Calculated properties

Cs2LiYBr6 [Fm-3m] by PBE0 → calculated lowest direct band-gap energy E_dir 6.092 eV; vs measured: band gap = 5.7 eV
CrTaF₆ [Fm3̄m, cubic] by PBEsol (remark: doubtful: two programs disagree under PBEsol) → magnetic moment per atom 0.51 μB/atom
Ag₄ZnCuAl₂ [Cmmm, orthorhombic], in the Pd₄ZnCuAl₂ lattice by PBEsol (remark: without LO-TO splitting) → ω_max(Γ) 315 cm-1
NbVBr₆ [I4/mmm, tetragonal] by HISS → largest on-site spin moment 2.730 μ_B
Ta2MoN3 [R32] by HSE12s (remark: without LO-TO splitting) → ω_max(Γ) 609 cm-1
MgCaTe₂ [P4/mmm, tetragonal] by BLYP (remark: without LO-TO splitting) → ω_max(Γ) 172 cm-1
CsCl-type CoSi [Pm3̄m, cubic] by r²SCAN → magnetic moment per atom 0.46 μB/atom
CsLuO₂ [P6₃/mmc, hexagonal] by PBEsol → volume per atom 17.2 Å³ per atom
LiBaOH [P4/nmm, tetragonal] by PBEsol → hole eff. mass (directional harmonic avg.) 0.903 m₀, polycrystalline shear modulus in the Voigt-Reuss-Hill approximation 35.89 GPa, Young's modulus (Voigt–Reuss–Hill average) 89.08 GPa, elastic stiffness c11 103.7 GPa, elastic stiffness c12 54.24 GPa
Ga₂STe₂ [Cc, monoclinic] by r²SCAN → a 12.29 Å, unit cell dimension b 6.990 Å, lattice constant c 7.955 Å, density 4.829 g/cc, ⟨d_NN⟩ 2.397 Å, conventional unit-cell parameter β 120.8 deg
LaPtSbO₆ [P312, trigonal], (0001) in-plane biaxial strain of -1.6% by r²SCAN (remark: without LO-TO splitting) → ω_max(Γ) 687 cm-1
IrAgCu₂ [P4/mmm, tetragonal], P = 2.5 GPa by LDA → lowest optical phonon frequency at Γ (imaginary shown as negative) 102.6 cm-1
ordered K₀.₅Na₀.₅AgC₂N₂ [P2/m, monoclinic] by HSE06+BSE → binding energy E_b of the lowest-energy direct exciton 1.415 eV, E_opt (first bright exciton) 2.931 eV, refractive index at 589 nm including excitonic effects 1.934
ordered Ga₀.₄Al₀.₆P₀.₄Sb₀.₆ [R3m, rhombohedral] by PET-MAD-S 1.6 (machine-learned potential) → lowest optical phonon frequency at Γ (imaginary shown as negative) 37.50 cm-1, average lattice thermal conductivity at 300 K 22.35 W/(m·K), lattice thermal conductivity perpendicular to the c axis at 300 K 25.83 W/(m·K), κ_L,c(300 K) 15.39 W/(m·K), κ_l,avg (300 K, no isotope scattering) 22.74 W/(m·K)
PtPdAgSb [F4̄3m, cubic] by r²SCAN → density of electronic states g(E) within roughly 0.2 eV on either side of the Fermi level 0.382 states/eV per atom, mean carrier speed at the Fermi energy 7.661 10⁵ m/s
CoB [Cmcm, orthorhombic] by HSE06 → lowest optical phonon frequency at Γ (imaginary shown as negative) 161.3 cm-1
NbNiIrPt [Pmmm, orthorhombic] by r²SCAN → lowest optical phonon frequency at Γ (imaginary shown as negative) 75.76 cm-1
AuInSe₂ [R3̄m, rhombohedral] by LDA → volume per atom 26.9 Å³ per atom
Rh2PdGa [I4/mmm] by r²SCAN → formation energy from the elements -0.29 eV per atom
A15 Nb₃Ir by r2SCAN+SOC → volume per atom 17.1 Å³ per atom; vs measured: volume = 16.89 Å³/atom (diffraction)
Ba₃Sc₄O₉ [R3̄m, rhombohedral], in the Ba₃Lu₄O₉ lattice by SCAN0 → calculated lowest direct band-gap energy E_dir 5.794 eV
LuTeH [P6̄m2, hexagonal] by r²SCAN → volume per atom 18.3 Å³ per atom
In₂AlP₂Sb [P3m1, trigonal] by PBEsol (remark: doubtful) → κ_L,c(300 K) 24.14 W/(m·K)
AlB₄N₅ [Imm2, orthorhombic], P = 3 GPa by r²SCAN → a 2.649 Å, unit cell dimension b 13.36 Å, lattice constant c 3.759 Å, density 3.500 g/cc, ⟨d_NN⟩ 1.588 Å, shortest Al–neighbor distance in the first coordination shell 1.779 Å